Crystal, Symmetry, Case, Functional, Remark, Result, observed
NaZnCoH6, P312, -, TASK, -, effective mass of electrons 0.91 mₑ, -
orthorhombic Ti₃Cu₅, Cmmm, in the Ti₃Co₅ lattice, GGA-PBEsol, -, "near-Fermi-level density of states (DOS, window half-width ≈ 0.2 eV) 0.969 states/eV per atom", -
orthorhombic PtNO₂F₆, Cmmm, 4 GPa, r2SCAN+D3(BJ), -, reflectivity R(λ = 589 nm) 14.56 %; 589 nm refractive index 2.130; imaginary part of the refractive index at 589 nm 0.418; 193 nm refractive index 2.248; imaginary part of the refractive index at 193 nm 0.736, -
hexagonal TiCrP, P-62m, +2.4% biaxial strain parallel to (0001), r²SCAN, -, relative change in the (0001) interplanar spacing -1.749 %, -
cubic PuGa₃, Pm-3m, -, DFT-LDA, -, v_t (polycrystal) 2.493 km s⁻¹; Θ_D (elastic) 314.5 K, -
Ca4CoNi3Ga8, Cm, on the lattice of Ba4CoNi3Ga8, HSE, -, "near-Fermi-level density of states (DOS, window half-width ≈ 0.4 eV) 0.465 states/eV per atom", -
orthorhombic Mo₃Ir₄Co, Cmm2, -, r2SCAN+rVV10, -, calculated band gap 0.00 eV, -
hexagonal CaLa₂HfO₆, P-6m2, -, mBEEF, -, onset of the high-absorption region (α ≥ 10/μm) 4.881 eV; reflectivity R(λ = 589 nm) 11.81 %; 589 nm refractive index 2.047; imaginary part of the refractive index at 589 nm 0.010; 193 nm refractive index 2.596; imaginary part of the refractive index at 193 nm 1.066, -
tetragonal Mn₃GeTe₄, I-42m, -, HSE, not the ground state, total magnetic moment per atom 1.88 μB per atom, -
orthorhombic BaPb₃S₄, Cmmm, -, PET-OMat-S (machine-learned potential), without LO-TO splitting, maximum zone-center phonon frequency (no LO-TO splitting) 241 cm-1, -
trigonal HfZr₃Pb₂As₂, P3m1, in the HfZr₃Sb₂As₂ lattice, SevenNet-0 (machine-learned potential), -, elastic stiffness constant C44 63.60 GPa; ν_VRH 0.390, -
monoclinic In₂F₃, C2/m, -, vdW-DF, -, effective mass of electrons 0.76 mₑ, -
TiSn3S8, P3m1, -, SevenNet-l3i5+D3(BJ) (machine-learned potential), -, bulk modulus 39 GPa, -
trigonal Na₂ZrF₆, P-31m, -, DD-r2SCANH, -, calculated band gap 13.27 eV, -
AuCu3-type ScPd₃, -, -, HSE, -, volume per atom 15.8 Å³/atom, volume = 15.63 Å³/atom (diffraction)
orthorhombic VPdPt, Pmmn, -, r2SCAN+SOC, doubtful: it includes the strain energy of another functional's geometry, ΔE relative to the Pmmm configuration 1.373 meV per atom, -